wurtzite zinc monoxide, (0001) biaxial strain, ε = +0.75%; PBE+D3(BJ); volume: 12.2 A^3/atom [experiment: unstrained ZnO (P63mc): volume = 11.80 Å³/atom (diffraction)]
hexagonal disilver oxide (No. 164); LDA (VWN); density of states within about 0.2 eV of the Fermi energy: 0.614 states/eV per atom; avg. Fermi velocity vF: 3.919 10⁵ m/s
hexagonal lithium zinc antimonide; MACE-MPA-0 (machine-learned potential); volume: 20.7 A^3/atom
ZnPb₂O₃, two-dimensional structure, lattice fixed to that of ZnSn₂O₃; LDA; ionisation energy: 4.14 eV
zincblende carborundum; MEAM (force field); energy relative to the R3m phase: -4.08 meV per atom
C₃Si₂ (No. 160); LDA; volume: 9.4 A^3/atom
Pb₂ZrSnO₆ (No. 25); MACE-MPA-0 (machine-learned potential); softest optical mode frequency at q = 0 (negative if unstable): -65.32 cm⁻¹
LiCu2F5 (Cmcm), +2.4% uniaxial strain along [001], other dimensions held; PBEsol; density of states within about 0.4 eV of the Fermi energy: 0.399 states/eV per atom; spin polarization P close to the Fermi level: -81.03 %; largest local magnetic moment (spin contribution): 0.717 μB; E(ε) − E(0): 2.262 meV per atom; stress along the uniaxial loading direction (positive for tension): 2.467 GPa